When the (110) face of monoclinic Ni₃Bi₂Te₂ [C2/m] (11.3 Å thick film) is calculated with hybrid DFT (HSE06), the calculated energy band gap is 0.0 eV.

We ran DFT (r2SCAN) on tetragonal PuPd₂Si₂ [I4/mmm] (remark: not the ground state) and found that its atomic volume is 17 Å³ per atom.

We ran MACE-MPA-0 (machine-learned potential) on tetragonal LaRhGeO [P4/nmm] and found that its Voigt–Reuss–Hill shear modulus is 47.48 GPa, its aggregate Young's modulus Y (VRH) is 124.3 GPa, its single-crystal elastic constant C11 is 186.8 GPa, its single-crystal elastic constant C12 is 90.27 GPa, its single-crystal elastic constant C13 is 73.76 GPa and its single-crystal elastic constant C33 is 140.3 GPa.

We ran DFT (r2SCAN) on the (001) surface of Fe3PdNi6 [P21/m] (8.2 Å film) and found that its net magnetization is 1.4 μB per atom.

When the (001) face of pyroxene-type BiGaO₃ (5.0 Å thick film) is calculated with DFT-PBEsol, the calculated energy band gap is 2.3 eV.

When Ce_Mo in A15 Mo₃Ir (substitution level 1/24) is calculated with hybrid DFT (HSE06), the N(E) within ~0.4 eV of E_F is 0.832 states/eV per atom.

When RbMnVBr6 [P312] is calculated with hybrid DFT (HSE06), the maximum local spin moment is 4.560 μ_B.

When Cd_Al in monoclinic Ba₂CaPt₇Al₂ [C2/m] (substitution level 1/6) is calculated with SG4, the N(E) within ~0.4 eV of E_F is 0.414 states/eV per atom.

We ran PET-MAD-S 1.6 (machine-learned potential) on orthorhombic Rb₂Ag₂CdHgSe₄ [C222] and found that its ΔH_f is -0.7 eV/atom.

We ran rVV10 on monoclinic HfZrVTe₆ [Cm] and found that its ΔH_f is -0.6 eV/atom.

We ran DFT (r2SCAN) on Sc_Ca in monoclinic SrCa₂Zn₉ [C2/m] (substitution level 1/6) and found that its N(E) within ~0.4 eV of E_F is 0.406 states/eV per atom.

When orthorhombic Ca₂YAu₃ [Cmmm] is calculated with DFT-PBEsol, the N(E) within ~0.4 eV of E_F is 0.588 states/eV per atom.

When the (11-20) surface of Sc3Sb2S [P-3m1] (7.8 Å film) is calculated with hybrid DFT (HSE06), the N(E) within ~0.2 eV of E_F is 0.338 states/eV per atom.

We ran r²SCAN+SOC on a neutral Ta-on-Ru antisite (14-fold site) in TaRu3Si2 [P4/mmm] (24-atom cell) and found that its N(E) within ~0.4 eV of E_F is 0.538 states/eV per atom.

When the (100) face of monoclinic Hf₆C₃N₂O [C2/m] (20.5 Å thick film) is calculated with hybrid DFT (HSE06), the N(E) within ~0.2 eV of E_F is 0.188 states/eV per atom.

We ran DFT-PBEsol on In_Bi (5-fold site) in orthorhombic BaAg₂Bi₂ [Cmme] (substitution level 1/12) (remark: doubtful: the k-mesh, or the interpolation on it, may be too coarse) and found that its a-axis length is 6.896 Å and its b is 6.939 Å.

When the (11-20) surface of Sc2PBi [R-3m] (3.8 Å film) is calculated with BEEF-vdW, the CBM depth below vacuum is 4.2 eV.

When As_Sb[0] (site 2 of 2) in trigonal ordered AlAs₀.₇₅Sb₀.₂₅ [P3m1] (64-atom supercell, referenced to the pure elements) is calculated with DFT (r2SCAN), the defect formation energy is -0.9 eV.

When Pb_Sn[0] in a sheet of PbSnSe₂ (calculated in a cell of 36 atoms) is calculated with r²SCAN+rVV10, the vertical distance between the top and bottom atoms is 6.245 Å, the average outward displacement of the defect's nearest neighbors is -0.002 Å and the largest host-atom relaxation distance is 0.088 Å.

We ran hybrid DFT (HSE06) on the (100) surface of MgTl2SiTe4 [I-42m] (12.5 Å film) and found that its valence band maximum below the vacuum level is 5.9 eV.

We ran DFT-PBEsol on a neutral Se vacancy (site 2 of 3) in Cd5SSe3Te [Cm] (30-atom cell, from the pure elements) and found that its defect formation energy is 2.7 eV.

When Pb_Y in rhombohedral YScCS [R3m] (substitution level 1/13) is calculated with DFT (r2SCAN), the calculated energy of the lowest unoccupied state relative to the highest occupied state is 0.000 eV.

We ran MS1 on Pt substituting for In in InNbO4 [P2/c] (1 in 8) (remark: doubtful: it includes the strain energy of another functional's geometry) and found that its substitution energy E_sub is 4.7 eV.

When BaCaGeS4 [P21/m] is calculated with DFT (r2SCAN), the calculated widest gap in the density of states around E_F is 2.850 eV and the calculated energy of the lowest unoccupied state relative to the highest occupied state is 2.850 eV.

We ran PET-OMat-S (machine-learned potential) on trigonal ordered Ta₀.₃₇₅Nb₀.₆₂₅N [P3m1] and found that its K_0 is 327 GPa.

We ran OFR2 on orthorhombic V₄SO₇ [Imm2] (near configuration) (remark: doubtful: it includes the strain energy of another functional's geometry) and found that its defect–defect interaction energy (negative if attractive) is -0.062 eV.

We ran DFT-PBEsol on a neutral Cr-on-Rh antisite (next to 4 Cr and 8 Rh) in Cr2Rh3 [I4/mmm] (25-atom cell, Cr-rich) and found that its defect formation energy is 0.6 eV.

When a (001)-cut slab of MgV₅Ru₆ (parent-cubic {110} orientation, thickness of about 13 Å, with replacement of the outermost ruthenium by nickel) is calculated with hybrid DFT (HSE06), the net magnetization is 0.5 μB per atom.

When Ge_Al in orthorhombic ordered Hf₁.₅Ti₁.₅Al [Pmmm] (substitution level 1/8) is calculated with DFT (r2SCAN), the N(E) within ~0.4 eV of E_F is 0.960 states/eV per atom.

We ran DFT-PBEsol on Co_Ni in tetragonal Pu₂Ni₂Sn [P4/mbm] (with 12.5% cobalt) (remark: not the ground state; doubtful) and found that its a-axis length is 7.028 Å, its c is 3.783 Å, its average of the 9 shortest interatomic distances from the doping site is 2.757 Å and its ΔV_atom/V_atom is -0.548 %.

We ran hybrid DFT (HSE06) on C_N in r-BN [R3m] (substitution level 1/32) and found that its calculated widest gap in the density of states around E_F is 2.956 eV, its calculated energy of the lowest unoccupied state relative to the highest occupied state is 1.944 eV, its M_tot per cell is 1 μ_B and its maximum local spin moment is 0.284 μ_B. When undoped BN (3-layer polytype, R3m) is measured, the optical gap is 5.95 eV (8 K, micro-photoluminescence).

When rhombohedral PdGaO₂ [R3̄m] is calculated with DFT (r2SCAN), the calculated energy band gap is 0.0 eV.